Calculated properties

r²SCAN+D3(BJ) gives C3H5NSe2 [P-1] a calculated smallest direct gap of 2.872 eV.

HSE06 gives KLiRbSb [P6̄m2] a calculated smallest direct gap of 1.040 eV.

evGW0@r²SCAN gives BaLa₂O₄ [Cmcm] a calculated smallest direct gap of 4.193 eV.

r²SCAN+rVV10 predicts that C₁₆H₈Br₂N₂O₂ [P2₁/c] has a calculated smallest direct gap of 1.039 eV. Experiment gives C16H8Br2N2O2 (P21/c) an optical gap of 1.71 eV (film, 20 nm, UV-vis absorption).

HSE06 gives BF₂ [P2₁/c] a calculated smallest direct gap of 6.801 eV and a median energy of the optical transitions of 15.84 eV.

HSE06 predicts that Ga₂Se₂Te [P1] (+2.4% (001) biaxial strain) has a calculated smallest direct gap of 1.967 eV.

HSE06 predicts that a 2D sheet of Bi₂SSb₂Te₅ has a calculated smallest direct gap of 1.382 eV.

LC-ωPBE gives PbHgSe2 [P3m1] a calculated smallest direct gap of 5.119 eV.

evGW@r²SCAN gives C₆H₄F₈N₂O₆ [P1̄] (+0.8% (100) biaxial strain) a calculated smallest direct gap of 10.53 eV.

HSE06+D3(BJ) gives C₁₄H₁₄N₄O₆ [P1̄] (pressure: 6 GPa) a calculated smallest direct gap of 3.599 eV.

WC predicts that PbCdS2 [P3m1] (at 1 GPa) has a calculated smallest direct gap of 1.726 eV.

rev-vdW-DF2 predicts that InGa3B4Se8 [P3m1] (remark: doubtful: the gap is so narrow that the bands may be crossed or inverted) has a calculated smallest direct gap of 0.062 eV.